monoclinic CuScSnS3 (space group No. 11) / r2SCAN / heat of formation: -1.10 eV atom⁻¹
rhombohedral CsK2LaCl6 (space group No. 146) / r2SCAN+rVV10 / heat of formation: -2.49 eV atom⁻¹
triclinic NaYbP2S6 (space group No. 2) / r2SCAN / heat of formation: -0.98 eV atom⁻¹
orthorhombic TaNiAu (space group No. 44) / r2SCAN / heat of formation: -0.16 eV atom⁻¹
In2NbCl6 (space group P21/c) / r2SCAN+rVV10 / heat of formation: -1.36 eV atom⁻¹
NaCuOsO5 (space group C2/c) / r2SCAN+U / heat of formation: -1.19 eV atom⁻¹
BaAu3Ga (space group P4/nmm) / r2SCAN / heat of formation: -0.64 eV atom⁻¹
tetragonal La2NiN2 (space group No. 139) / r2SCAN / heat of formation: -1.25 eV atom⁻¹
triclinic Ca10AlTi8NbSi10O50 (space group No. 2) / r2SCAN / heat of formation: -3.30 eV atom⁻¹
orthorhombic Tm3Ir (space group No. 62) / r2SCAN / heat of formation: -0.71 eV atom⁻¹
Cs2TlP (space group Imm2) / r2SCAN+rVV10 / heat of formation: -0.36 eV atom⁻¹
hexagonal Sc2AlN (space group No. 194) / r2SCAN / heat of formation: -1.24 eV atom⁻¹
Ba2MgAg4In3 (space group P-4m2) / r2SCAN / heat of formation: -0.32 eV atom⁻¹
hexagonal Ca3CuGa3Sn2 (space group No. 189) / r2SCAN / heat of formation: -0.48 eV atom⁻¹
CaNi2Cu3 (space group P6/mmm) / r2SCAN / heat of formation: -0.08 eV atom⁻¹
monoclinic NbPdTe2 (space group No. 14) / r2SCAN+rVV10 / heat of formation: -0.49 eV atom⁻¹
monoclinic La2ScAl (space group No. 11) / r2SCAN / heat of formation: -0.23 eV atom⁻¹
monoclinic Ca2HfZrO6 (space group No. 14) / r2SCAN / heat of formation: -3.62 eV atom⁻¹
orthorhombic La2Al3Ge (space group No. 25) / r2SCAN / heat of formation: -0.67 eV atom⁻¹
orthorhombic CsMnTiOF5 (space group No. 74) / r2SCAN+U / heat of formation: -3.28 eV atom⁻¹
orthorhombic ZnMnO(AsO4) (space group No. 62) / r2SCAN+U / heat of formation: -1.70 eV atom⁻¹
orthorhombic Zr3As2P (space group No. 71) / r2SCAN / heat of formation: -1.36 eV atom⁻¹
Ta4Nb4Pd (space group I4/mmm) / r2SCAN / heat of formation: -0.11 eV atom⁻¹
orthorhombic Fe3Rh5 (space group No. 65) / r2SCAN / heat of formation: -0.12 eV atom⁻¹
monoclinic Mn5TiO12 (space group No. 12) / r2SCAN+U+rVV10 / heat of formation: -1.99 eV atom⁻¹
Sr3AlO4F (space group I4/mcm) / r2SCAN / heat of formation: -3.35 eV atom⁻¹
CaAu2F12 (space group C2) / r2SCAN+rVV10 / heat of formation: -1.69 eV atom⁻¹
monoclinic RhIrCl6 (space group No. 5) / r2SCAN+rVV10 / heat of formation: -0.85 eV atom⁻¹
UNi2 (space group P63/mmc) / r2SCAN / heat of formation: -0.23 eV atom⁻¹ [measured: formation enthalpy -0.3927 eV/atom (295 K, solution calorimetry in liquid aluminium)]
orthorhombic ScCoGa2 (space group No. 63) / r2SCAN / heat of formation: -0.50 eV atom⁻¹
Cs2BaHgF6 (space group Fm-3m) / r2SCAN / heat of formation: -2.88 eV atom⁻¹
trigonal CsRb5Bi2 (space group No. 156) / r2SCAN+rVV10 / heat of formation: -0.48 eV atom⁻¹